Formula, Symmetry, Case, Functional, Remark, Result, observed
rhombohedral PtCoOSe, #160, +0.8% biaxial strain in the (0001) plane, PET-OMat-S (machine-learned potential), -, E_strained − E_unstrained 1.000 meV atom⁻¹; mean in-plane stress σ∥ (positive = tensile) 1.292 GPa, -
cubic Ti-Co-Bi compound TiCoBi, #216, on the lattice of ZrCoBi, rSCAN, -, maximum spin magnetic moment on a single atom 0.251 Bohr magnetons, -
tetragonal titanium manganese iridium boride TiMn2Ir5B2, #127, -, DFT (PBE), -, formation enthalpy -0.36 eV/atom, -
rhombohedral GaP (gallium monophosphide), #166, +0.5% biaxial strain in the (11-20) plane, DFT (PBEsol), -, computed band gap 0.63 eV, "unstrained GaP (phase not stated): band gap 2.25 eV (298 K, from conductivity slope or optical absorption edge, not stated which)"
monoclinic ordered Sc0.5In0.5N, #6, -3% uniaxial strain along [100], PET-OMat-S (machine-learned potential), -, average volume per atom 12.1 Å3/atom, -
trigonal Zn6O4SeS, #164, -, PBE+D3(BJ), -, average volume per atom 12.3 Å3/atom, -
bunsenite (nickelous oxide), -, -, r2SCAN meta-GGA, not the ground state, maximum spin magnetic moment on a single atom 1.669 Bohr magnetons, "ordered moment 2 μB (for Ni, bulk)"
tetragonal ordered Mg0.25Zn0.75Te, #121, -, HSE06@PBE, -, computed band gap 2.33 eV, "Mg0.25Zn0.75Te (alloy, F-43m): band gap 2.4 eV (UV-vis-NIR transmittance)"
vacancy-ordered double perovskite dicesium tin hexaiodide, -, -, DFT (PBE), -, average volume per atom 48.6 Å3/atom, "volume 43.67 Å³/atom (293 K, diffraction)"
rhombohedral lithium bismuth oxide Li7BiO6, #146, -, DFT (PBEsol), -, average volume per atom 9.8 Å3/atom, -
tetragonal sodium thulium oxide NaTmO2, #141, +3% biaxial strain in the (001) plane, DFT (PBE), -, lattice constant a 4.723 Å; unit-cell parameter c 10.00 Å; density 6.668 g/cc; mean nearest-neighbour (NN) spacing 2.287 Å; shortest Tm nearest-neighbour distance 2.258 Å; longest Tm–X distance (X = first-shell neighbor) 2.374 Å, -
Ga3Al3NAs5, Pmm2, +1.6% biaxial strain in the (001) plane, DFT (PBE), -, hole effective mass mh* harmonically averaged over directions 0.449 m_0; E_strained − E_unstrained 3.859 meV atom⁻¹; mean in-plane stress σ∥ (positive = tensile) 1.798 GPa, -